First-principles data

formula  symmetry  case  observed  functional  result
monoclinic Hg$_{2}$SSe  Cm, no. 8  biaxial ε$_{∥}$ = +2.4%, (001) plane  -  DFT (PBEsol)  average volume per atom 27.7 Å³ per atom
PbFCl-type SrFCl  -  -  static permittivity 7 (along c)  DFT (PBEsol)  static dielectric constant ε$_{0}$ 8.8
tetragonal Bi$_{2}$MnCa  P4/nmm, no. 129  -  a = 4.5, c = 11.08 Å  DFT (PBEsol)  cell parameter a 4.447 Å; c lattice constant 10.53 Å; density 8.179 g/cm^3; mean nearest-neighbor separation 3.003 Å
trigonal Ga$_{2}$InAs$_{3}$  P3m1, no. 156  -  -  PET-MAD-S 1.6 (machine-learned potential)  formation enthalpy -0.40 eV atom⁻¹